First-principles data

DFT-HSE06 predicts that 2H-silver cobalt oxide (+2.25% equibiaxial strain in (0001)) (remark: doubtful: the step to a band edge, which was taken from another method's bands, may not hold here) has a theoretical smallest direct gap of 2.974 eV.
HSEsol predicts that ordered Ge0.25Si0.75C (P3m1, No. 156) has a theoretical smallest direct gap of 4.266 eV.
HSE06@PBE gives K3Cl2Br (I4/mmm, No. 139) (under uniaxial strain of +3% in the [110] direction, other dimensions fixed) a theoretical smallest direct gap of 5.878 eV.
HSE06@PBE predicts that 8H-silicon carbide (-0.8% equibiaxial strain in (0001)) has a theoretical smallest direct gap of 3.883 eV. As measured, unstrained SiC (cubic, F-43m) has a smallest direct gap of 6.0 eV (300 K).
GW (G₀W₀@PBEsol) predicts that anatase hafnium oxide (-0.5% equibiaxial strain in (001)) has a theoretical smallest direct gap of 6.807 eV. In the lab, unstrained HfO2 (phase not stated) shows a smallest direct gap of 5.9 eV.
DFT-r2SCAN predicts that ordered Hf0.5Zr0.5O2 (Pban, No. 50) has a theoretical smallest direct gap of 4.888 eV.
DFT-PBE predicts that wurtzite aluminum phosphide (at 3 GPa) has a theoretical smallest direct gap of 2.521 eV. In the lab, AlP (F-43m) at ambient pressure shows a smallest direct gap of 3.62 eV.
optB88-vdW predicts that Sr2PbSnO6 (C2/m, No. 12) has a theoretical smallest direct gap of 0.796 eV.
DFT-HSE06 predicts that AlInGa4P4As2 (Cm, No. 8) (-2% equibiaxial strain in (100)) has a theoretical smallest direct gap of 2.211 eV.
DFT-PBE predicts that YGe2SbTe5 (P3m1, No. 156) (at 1 GPa) has a theoretical smallest direct gap of 0.483 eV.
HSE06@PBE predicts that ordered Al0.5In0.5GaS3 (R3, No. 146) has a theoretical smallest direct gap of 2.071 eV.
HSE06@PBE gives MgCdZnO3 (Cm, No. 8) (+1% equibiaxial strain in (001)) a theoretical smallest direct gap of 2.303 eV.
DFT (LDA) predicts that MgGeSi2N4 (I-4, No. 82) (at 16 GPa) has a theoretical smallest direct gap of 1.373 eV.
DFT-PBEsol gives ordered MgS0.25Se0.75 (Pm, No. 6) a theoretical smallest direct gap of 2.667 eV.
WC gives Ba2SrHf3O9 (P-3m1) a theoretical smallest direct gap of 3.694 eV.
HSE06@PBE gives CdZn3S2Te2 (P-4m2) (+1.6% biaxial strain in the (001) plane) a theoretical smallest direct gap of 1.627 eV.
DFT-PBE gives ordered Hg2Sn0.5Ge0.5Se4 (C2, No. 5) (+3.6% [010] uniaxial strain) a theoretical smallest direct gap of 0.331 eV.
DFT-r2SCAN gives Au3NbSe4 (P-43m, No. 215) a theoretical smallest direct gap of 1.198 eV.
DFT-HSE06 predicts that ZnGe2HfO5 (P3m1) (remark: doubtful: the step to a band edge, which was taken from another method's bands, may not hold here) has a theoretical smallest direct gap of 1.458 eV.
PBEsol0 gives Li2SbNbO6 (R3, No. 146) a theoretical smallest direct gap of 5.313 eV.
DFT-PBE predicts that Sc2InGaO6 (R3) has a theoretical smallest direct gap of 3.493 eV.
PW91 predicts that ordered W0.75Mo0.25O3 (I4mm, No. 107) (+1.2% equibiaxial strain in (001)) has a theoretical smallest direct gap of 0.258 eV.
HSE06@PBE gives ordered SnS0.5Se1.5 (P3m1, No. 156) (-2.25% equibiaxial strain in (0001)) a theoretical smallest direct gap of 1.512 eV.
GFN1-xTB (tight binding) gives rutile TiO2 (P42/mnm) (+3% biaxial strain in the (100) plane) a theoretical smallest direct gap of 1.367 eV. In the lab, unstrained TiO2 (rutile, P42/mnm) shows a smallest direct gap of 3.2 eV.
DFT-PBEsol gives SnGeSi2O8 (Pm) (+1.5% biaxial strain in the (001) plane) a theoretical smallest direct gap of 2.123 eV.
GW (G₀W₀@PBEsol) predicts that Bi2InGaO6 (P-6m2) has a theoretical smallest direct gap of 2.783 eV.
DFT-HSE06 gives InAl2P2As (P3m1, No. 156) a theoretical smallest direct gap of 2.547 eV.
HSE06@PBE predicts that an atomically thin sheet of BiCl3 (bismuth chloride) (strained -1.2% along both in-plane axes) has a theoretical smallest direct gap of 4.416 eV.
HSE03 gives wurtzite InN (P63mc) a theoretical smallest direct gap of 0.505 eV. When InN (P63mc) is measured, the band gap is 0.7 eV (300 K, direct).
mBJ gives ordered PbZrS0.5Se2.5 (Amm2, No. 38) a theoretical smallest direct gap of 0.607 eV.
GW (G₀W₀@PBE) gives CaCN2 (calcium cyanamide) (R-3m, No. 166) a theoretical smallest direct gap of 6.138 eV.
HSE06@PBE predicts that AgNbO3 (silver niobate) (Pm-3m, No. 221) has a theoretical smallest direct gap of 3.654 eV. In experiments on AgNbO3 (Pbcm), the band gap is 2.8 eV (polycrystal, UV-vis absorption).